According to DFT (PBEsol), V2CuGa [Ama2] has an average volume per atom of 13.0 A^3/atom.
At the r2SCAN meta-GGA level, hafnium cobalt nickel silicide (HfCoNiSi3) [#160] shows an average volume per atom of 14.4 A^3/atom.
At the PET-OMAD-S (machine-learned potential) level, the Ca-Y-Ga compound CaY3Ga8 [#160] shows an average volume per atom of 19.2 A^3/atom.
At the DFT (PBEsol) level, Ti4GeN2 [Cmcm] shows an average volume per atom of 12.1 A^3/atom.
At the MACE-MPA-0 (machine-learned potential) level, the Mo-Co compound Mo6Co7 [#166] shows an average volume per atom of 12.6 A^3/atom. When it is measured, the volume is 12.90 Å³/atom (diffraction).
At the r2SCAN meta-GGA level, AgSe [I4/m] shows an average volume per atom of 24.8 A^3/atom.
At the r2SCAN meta-GGA level, lanthanum iron rhodium germanide (La2FeRhGe4) [#38] (-0.75% (010) biaxial strain) shows an average volume per atom of 19.8 A^3/atom.
At the DFT (PBEsol) level, Ga6IrTeSe [P-62c] shows an average volume per atom of 19.6 A^3/atom.
According to r2SCAN+D3(BJ), zirconium(IV) telluride [#186] (under uniaxial strain of +3.6% in the [11-20] direction) has an average volume per atom of 32.1 A^3/atom.
At the r2SCAN meta-GGA level, ILa2O4Yb [#123] (+1% (001) biaxial strain) shows an average volume per atom of 19.7 A^3/atom.
At the r2SCAN meta-GGA level, Sn5C4Si [Cm] shows an average volume per atom of 18.0 A^3/atom.
According to DFT (PBEsol), the Mn-Ag compound MnAg2 [#62] has an average volume per atom of 15.8 A^3/atom.
At the r2SCAN meta-GGA level, AlIn3ScTe6Y [#5] (C2 configuration, 47% heteroatomic pairs) shows an average volume per atom of 32.5 A^3/atom.
At the DFT (PBEsol) level, Hf2La2O5Se2 [#139] (-0.75% (001) biaxial strain) shows an average volume per atom of 17.9 A^3/atom.
According to r2SCAN meta-GGA, barium aluminum titanium oxide (BaAl2TiO6) [#155] has an average volume per atom of 10.8 A^3/atom.
According to MACE-MPA-0 (machine-learned potential), As4N6O [#58] has an average volume per atom of 17.9 A^3/atom.
According to HISS, the Rh-Cu-Al compound RhCu4Al5 [#12] (+4.5% (010) biaxial strain) has an average volume per atom of 14.8 A^3/atom.
At the SG4 level, silver zinc gallium selenide (AgZn2GaSe4) [#6] shows an average volume per atom of 23.5 A^3/atom.
At the r2SCAN meta-GGA level, the Ag-Au-In-Bi compound Ag10Au2In3Bi [#47] shows an average volume per atom of 18.9 A^3/atom.
At the vdW-DF2 level, C30H15IN9 [#1] (under 2 GPa) (remark: doubtful: the cell isn't fully relaxed) shows an average volume per atom of 11.1 A^3/atom. In experiments on C30H15IN9 (P1) at ambient pressure, the volume is 12.48 Å³/atom (293 K, diffraction).
According to EAM (force field), the Fe-Cu-Pt-Pd compound FeCu2Pt2Pd4 [#44] has an average volume per atom of 13.6 A^3/atom.
According to DFT (PBEsol), Sc5PtAg4 [P4/mmm] has an average volume per atom of 18.9 A^3/atom.
At the MACE-MPA-0 (machine-learned potential) level, zirconium nickel gallium antimonide (Zr2Ni4GaSb) [#164] shows an average volume per atom of 15.4 A^3/atom.
At the r2SCAN+D3(BJ) level, As2C2F12N2Te4 [#14] (under 0.5 GPa) shows an average volume per atom of 17.9 A^3/atom.